First-principles data

Experiment gives CaSe (Fm-3m) a smallest direct gap of 4.9 eV and a band gap of 3.85 eV (NaCl type, single crystal, 2 K, indirect, X conduction band to Γ valence band).
Q: What does HSE06 give for rocksalt CaSe (Fm-3m)?
A: The theoretical Eg (direct) is 4.01 eV and the theoretical Eg^SOC is 2.81 eV.

Q: What does r2SCAN give for Ti(SO4)(OH)2 (Pnma)?
A: The theoretical Eg (direct) is 3.28 eV.

Task: estimate the HSE06 result for La2Hf2O5S2 (I4/mmm).
Answer: theoretical Eg (direct) 3.28 eV and theoretical Eg^SOC 3.21 eV

Q: What does HSE06 give for the actinium gallium aluminum oxide Ac2GaAlO6 (P4/mmm)?
A: The theoretical Eg (direct) is 5.55 eV and the theoretical Eg^SOC is 5.40 eV.

As measured, ZnGeAs2 (I-42d) has a band gap of 1.15 eV (chalcopyrite, 300 K).
Task: estimate the HSE06 result for chalcopyrite ZnGeAs2.
Answer: theoretical Eg (direct) 1.12 eV and theoretical Eg^SOC 1.03 eV

Q: What does HSE06 give for the thallium cadmium titanium telluride Tl2CdTiTe4 (I-42m)?
A: The theoretical Eg (direct) is 1.64 eV and the theoretical Eg^SOC is 1.15 eV.

Task: estimate the HSE06 result for MgTiVO4 (P4122).
Answer: theoretical Eg (direct) 1.66 eV

Task: estimate the r2SCAN result for RbLiCuPO4 (P32).
Answer: theoretical Eg (direct) 3.34 eV and theoretical Eg^SOC 3.17 eV

Task: estimate the HSE06 result for MgGa2SiAs4 (I-42m).
Answer: theoretical Eg (direct) 1.53 eV, density 4.40 g/cm3 and energy above the convex hull of competing phases 14 meV atom⁻¹

Q: What does HSE06 give for Li3N (P6/mmm)?
A: The theoretical Eg (direct) is 2.22 eV.

Task: estimate the HSE06 result for the samarium molybdenum oxide Sm6MoO12 (R-3) (remark: 4f levels left out).
Answer: theoretical Eg (direct) 3.76 eV

In experiments on InBO3 (R-3c), the band gap is 5.4 eV (powder).
Q: What does HSE06 give for calcite-type InBO3?
A: The theoretical Eg (direct) is 5.19 eV and the theoretical Eg^SOC is 4.70 eV.

Task: estimate the HSE06 result for Sm3Sc(HO2)(SeO4)4(OH)3·4H2O (P1) (remark: 4f levels left out).
Answer: theoretical Eg (direct) 4.75 eV and theoretical Eg^SOC 4.69 eV

Task: estimate the HSE06 result for B2AsP (I-42d).
Answer: theoretical Eg (direct) 2.05 eV and theoretical Eg^SOC 1.82 eV

Task: estimate the HSE06 result for PbSn2O6 (P42/mnm).
Answer: theoretical Eg (direct) 1.69 eV and theoretical Eg^SOC 1.71 eV

Task: estimate the HSE06 result for CsRb2SeF (Pna21).
Answer: theoretical Eg (direct) 2.92 eV and theoretical Eg^SOC 2.83 eV

Task: estimate the r2SCAN result for the strontium palladium oxide Sr4PdO5 (I4/m).
Answer: theoretical Eg (direct) 1.06 eV

Q: What does r2SCAN give for the lanthanum platinum oxide La2Pt2O7 (Fd-3m)?
A: The theoretical Eg (direct) is 1.61 eV and the theoretical Eg^SOC is 1.19 eV.

Task: estimate the HSE06 result for NaMnSi2O6 pyroxene.
Answer: theoretical Eg (direct) 3.00 eV

Q: What does HSE06 give for AgGa5Se8 (P1)?
A: The theoretical Eg (direct) is 1.65 eV and the theoretical Eg^SOC is 1.58 eV.

Q: What does HSE06 give for Cu2SiTe2Se (Cmc21)?
A: The theoretical Eg (direct) is 1.21 eV and the theoretical Eg^SOC is 0.94 eV.

Q: What does HSE06 give for Ag2Cd2InV3O12 (Cc)?
A: The theoretical Eg (direct) is 3.63 eV.

Experiment gives GaAl3O6 (alloy, R-3c) a band gap of 7.88 eV (film, XPS energy-loss onset).
Task: estimate the HSE06 result for the gallium aluminum oxide GaAl3O6 (R3).
Answer: theoretical Eg (direct) 6.96 eV, density 4.68 g/cm3 and energy above the convex hull of competing phases 13 meV atom⁻¹

Measurements on BiInS3 (Pnma) find a band gap of 1.3 eV (film, 500 nm, optical absorption).
Q: What does HSE06 give for the bismuth indium sulfide BiInS3 (Pm)?
A: The theoretical Eg (direct) is 2.73 eV and the theoretical Eg^SOC is 1.71 eV.